DFT results

SevenNet-l3i5 (machine-learned potential) run on ScSiGeNbO8 [I-4m2] finished: G_H = 85.12 GPa, Young's modulus (Voigt–Reuss–Hill average) = 224.9 GPa, C11 = 348.5 GPa, C12 = 98.34 GPa, C13 = 145.7 GPa, C33 = 429.4 GPa
HSE03 run on AgFeF4 [Cmmm], -1.5% uniaxial strain along [100] finished: net magnetic moment μ = 0.00 μB/atom
LDA run on VSe2 [P-3m1] (remark: not the ground state; doubtful) finished: net magnetic moment μ = 0.09 μB/atom
rev-vdW-DF2 run on BiMnS3 [C2/m], +2.25% biaxial strain in the (010) plane, other dimensions held finished: average nearest-neighbour interatomic distance = 2.417 Å, d_min(Bi–first shell) = 2.714 Å, longest Bi–neighbour distance in the first coordination sphere = 2.796 Å
PBEsol run on Li2TaNbO6 [C2] finished: atomic volume = 11.9 A^3/atom
PBEsol run on WMoS3Se, sheet (remark: doubtful) finished: average electron effective mass = 0.44 m₀
PBEsol run on Sb2Te3, sheet, -3% biaxial strain in its plane finished: CBM depth below vacuum = 3.76 eV
PBE run on hexagonal ZnTe [P6_3mc], +2.4% biaxial strain in the (0001) plane, other dimensions held finished: calculated lowest direct bandgap = 0.903 eV; vs measured: ZnTe (P63mc): band gap = 2.3 eV (nanostructure, micro-photoluminescence of single nanowires at room temperature)
PBE run on PbSi2C3 [Imm2], +1.6% uniaxial strain along [010] finished: unit cell dimension a = 3.279 Å, b = 10.07 Å, cell length c = 4.678 Å, crystallographic density D_x = 6.437 g/cm3, average nearest-neighbour interatomic distance = 1.961 Å, d_min(C–first shell) = 1.898 Å
r²SCAN+D3(BJ) run on ScTaO4 [P-4m2] finished: atomic volume = 10.4 A^3/atom
TPSS run on NiPt2 [Fm-3m] finished: density of states within about 0.2 eV of the Fermi energy = 1.037 states/eV per atom, electron spin polarization in an energy window around E_F = -41.27 %, largest local magnetic moment (spin contribution) = 0.939 μ_B
PBE run on In2SbAs [I212121] finished: energy measured from that of the P-4m2 ordering with an unlike-pair fraction of 33% = -4.062 meV per atom
rev-vdW-DF2 run on WMoS4 [P-6m2], +1% uniaxial strain along [11-20] finished: unit cell dimension a = 3.171 Å, cell length c = 12.34 Å, crystallographic density D_x = 6.267 g/cm3, average nearest-neighbour interatomic distance = 2.410 Å, d_min(S–first shell) = 2.407 Å, longest S–neighbour distance in the first coordination sphere = 2.421 Å
PBE+D3(BJ) run on Ag7In3 [P3m1], -1.5% biaxial strain in the (0001) plane finished: ε_⊥ (normal to the (0001) plane) = 1.374 %
rev-vdW-DF2 run on MoReS4 [P-6m2] finished: atomic volume = 17.6 A^3/atom
SevenNet-l3i5 (machine-learned potential) run on PbLiOF [P4/nmm] finished: atomic volume = 13.3 A^3/atom
PBE run on Sc3Al2N5 [I4/mmm] (remark: doubtful) finished: softest optical mode frequency at q = 0 (negative if unstable) = 105.9 1/cm
PBE+U run on RbCoW2O8 [C2/m] finished: largest local magnetic moment (spin contribution) = 3.180 μ_B
PBE run on Sc2Ti5Ni21 [P-3m1] finished: largest local magnetic moment (spin contribution) = 0.000 μ_B
PET-MAD-S 1.6 (machine-learned potential) run on R8 Si [R-3] finished: atomic volume = 18.2 A^3/atom; vs measured: Si (Fd-3m): volume = 20.02 Å³/atom (diffraction)
r2SCAN run on YAlO3 [Imma], -1.5% uniaxial strain along [100] finished: atomic volume = 10.0 A^3/atom; vs measured: unstrained YAlO3 (P63/mmc): volume = 12.34 Å³/atom (diffraction)
MACE-MPA-0 (machine-learned potential) run on CsCl-type LiAu [Pm-3m] finished: E_form = -0.54 eV/atom
PBE run on InAu2BiSb2 [R3m] finished: atomic volume = 27.3 A^3/atom
PBEsol run on CsGaSeTe [Pmm2] finished: E_form = -0.56 eV/atom